{"formula": "Zn2SnSe4", "sg": "I-4", "xc": "r2SCAN+D3(BJ)-ATM", "electron band mass [m_e]": 0.15}
{"formula": "RhCu2Mg3", "sg": "P4/mmm", "xc": "optB88-vdW", "ΔEf [eV/atom]": -0.28}
{"formula": "SnGe3SeTe3", "sg": "R3m", "xc": "HSE06 hybrid DFT", "computed Eg [eV]": 0.42}
{"formula": "MnSeF", "sg": "P3m1", "case": "+0.75% shear strain between [11-20] and [1-100]", "xc": "r2SCAN meta-GGA", "average DOS within approximately ±0.2 eV of the Fermi level [states/eV per atom]": 0.325, "⟨vF⟩ [10⁵ m/s]": 3.196, "spin polarization near the Fermi level [%]": 99.99, "maximum local spin moment [μB]": 3.987}
{"formula": "WAlS4", "sg": "P2_1/c", "xc": "r2SCAN meta-GGA", "compression modulus [GPa]": 78}
{"formula": "Bi8Te9S3", "sg": "Pm", "xc": "r2SCAN+D3(BJ)", "mean S NN distance [angstrom]": 2.697, "mean Te NN distance [angstrom]": 2.964}
{"formula": "CdMgSTe", "sg": "Pmm2", "case": "-0.75% biaxial strain in the (100) plane", "xc": "r2SCAN meta-GGA", "remark": "doubtful: a label or description may not fit the structure that was computed", "a-axis length [angstrom]": 4.318, "cell length b [angstrom]": 4.405, "strain perpendicular to the (100) plane [%]": 0.717}
{"formula": "Zn2SnGeP4", "sg": "I-4", "xc": "evGW@r2SCAN", "computed lowest direct bandgap [eV]": 2.182}
{"formula": "YInS2", "sg": "P6_3/mmc", "xc": "DFT (PBEsol)", "ΔEf [eV/atom]": -1.44}
{"formula": "Cs2AlCl5", "sg": "I4mm", "xc": "AM05", "volume per atom [Å3/atom]": 35.7}
{"formula": "InAlO3", "sg": "R3m", "case": "+1.5% uniaxial strain along [11-20]", "xc": "r2SCAN meta-GGA", "volume per atom [Å3/atom]": 10.9}
{"formula": "LiAgCu", "sg": "P3m1", "xc": "DFT (PBEsol)", "Debye temperature from elastic wave velocities [K]": 285.0}
{"formula": "RuPtAgAl", "sg": "F-43m", "xc": "DFT (PBEsol)", "remark": "without LO-TO splitting", "maximum zone-center phonon frequency (no LO-TO splitting) [1/cm]": 255}
{"formula": "Ca2SiAl", "sg": "Cmcm", "xc": "HSE06 hybrid DFT", "lowest optical phonon frequency at Γ (imaginary shown as negative) [1/cm]": 118.4}
{"formula": "TiW3CN3", "sg": "Pmm2", "xc": "DFT (PBEsol)", "average DOS within approximately ±0.2 eV of the Fermi level [states/eV per atom]": 0.276, "shear modulus (VRH average) [GPa]": 256.8, "Young's modulus E in the Hill approximation [GPa]": 628.3, "isotropic Poisson ratio (VRH)": 0.223, "speed of sound (longitudinal, polycrystalline) [km s⁻¹]": 7.265, "speed of sound (shear waves, polycrystal) [km s⁻¹]": 4.336}
{"formula": "Ta2W3N5", "sg": "P-6m2", "xc": "HSE06 hybrid DFT", "volume per atom [Å3/atom]": 10.3}
{"formula": "Ga2Al2As3Sb", "sg": "R3m", "xc": "r2SCAN meta-GGA", "ΔEf [eV/atom]": -0.45}
{"formula": "TiPtPd2", "sg": "P4/mmm", "xc": "DFT-LDA", "remark": "without LO-TO splitting", "maximum zone-center phonon frequency (no LO-TO splitting) [1/cm]": 221}
{"formula": "Sc5FeS6", "sg": "P-31m", "xc": "r2SCAN meta-GGA", "remark": "not the ground state", "ΔEf [eV/atom]": -1.85}
{"formula": "beta-BaZrF6", "xc": "r2SCAN+D3(BJ)", "volume per atom [Å3/atom]": 14.8, "measured": "volume 15.02 Å³/atom (293 K, diffraction)"}
{"formula": "BaCdIn3", "sg": "I-4m2", "case": "uniaxially strained by -2% along [100]", "xc": "r2SCAN meta-GGA", "average DOS within approximately ±0.2 eV of the Fermi level [states/eV per atom]": 0.287, "E_strained − E_unstrained [meV atom⁻¹]": 2.012, "axial stress under uniaxial loading (tensile positive) [GPa]": -1.241}
{"formula": "MoSi5Sn6", "sg": "P3m1", "xc": "r2SCAN meta-GGA", "spin polarization near the Fermi level [%]": 33.68}
{"formula": "BaPb3O4", "sg": "I4mm", "case": "uniaxially strained by +0.75% along [100]", "xc": "r2SCAN meta-GGA", "static dielectric constant ε0": 16.8}
{"formula": "Ba2OsBiO6", "sg": "R-3", "xc": "r2SCAN+D3(BJ)", "remark": "not the ground state", "magnetic moment [Bohr magnetons per atom]": 0.30}